Calculated properties

tremolite Ca2Mg5Si8O24H2 | PBE | εs: 7.1; vs lab value: static permittivity 8 (tremolite, 298 K)
YAG (Al5Y3O12) | r2SCAN+rVV10 | εs: 10.9; vs lab value: static permittivity 10.6 (garnet)
beryllonite (BeNaPO4) | PBE | εs: 7.2
rhombohedral B4C (space group R-3m) | BLYP | εs: 8.9; vs lab value: static permittivity 10 (rhombohedral)
livingstonite (HgSb4S8) | PBE | εs: 111.0; vs lab value: static permittivity 105 (livingstonite, along c, 295 K, at 10 GHz)
euclase (BeAlSiO5H) | r2SCANh | εs: 6.4; vs lab value: static permittivity 6.64 (a mean over directions, by parallel-plate capacitance, on a single crystal)
AlGdO3 perovskite | revPBE | εs: 22.4; vs lab value: static permittivity 19.5 (orthorhombic, microwave frequencies)
monoclinic Mo2FeBi3O12 | r2SCAN+U, with HSE06's ε∞ | εs: 26.3
B3 AlSb | r2SCAN0 | εs: 10.5; vs lab value: static permittivity 12.04
VMg2BiO6 (space group Pnma, #62) | B3LYP | εs: 11.5
Li3BO3 (space group P21/c) | revPBE | εs: 7.8; vs lab value: static permittivity 5 (ceramic, microwave frequency)
BiSbTeSe2 (space group R3m, #160) | RPBE (remark: it relaxed far from the starting structure) | εs: 61.4; vs lab value: BiSbTeSe2 (alloy, R-3m): static permittivity 200 (in the basal plane, Drude-Lorentz fit of far-infrared reflectivity)
paratellurite (TeO2) | RPBE | εs: 23.8; vs lab value: static permittivity 23.4 (single crystal, 298 K)
scheelite-type NaIO4 (space group I41/a, #88) | r2SCAN+rVV10 | εs: 8.1; vs lab value: static permittivity 6.3 (scheelite structure, polycrystal, 298 K)
tetragonal KN3 | LDA | εs: 5.2; vs lab value: static permittivity 6.9
orthorhombic KClO4 | PBEsol | εs: 7.4; vs lab value: static permittivity 5.9 (orthorhombic)